Computed values

* tetragonal PtRhAl2 in I-4m2, #119: SevenNet-l3i5 (machine-learned potential) volume per atom 14.4 Å³/atom
* tetragonal MgTaNi2 in P4/mmm, #123: DFT (PBEsol) mean density of states in a window of roughly ±0.2 eV centred on EF 0.575 states/eV per atom, ⟨vF⟩ 3.856 10⁵ m/s, VRH shear modulus G 53.67 GPa, Hill Young's modulus EH 139.3 GPa, elastic modulus C11 180.2 GPa, elastic modulus C12 110.9 GPa
* L12 Pt3Sn: hybrid DFT (HSE06) volume per atom 16.2 Å³/atom; vs experiment: volume = 16.00 Å³/atom (diffraction)
* monoclinic Ba2CuNiO4 in C2/m, #12, biaxial ε∥ = -3%, (001) plane: hybrid DFT (HSE06) maximum spin magnetic moment on a single atom 0.648 μB, energy difference ΔE with respect to the unstrained lattice 18.84 meV per atom, mean in-plane normal stress in the tension-positive convention -6.656 GPa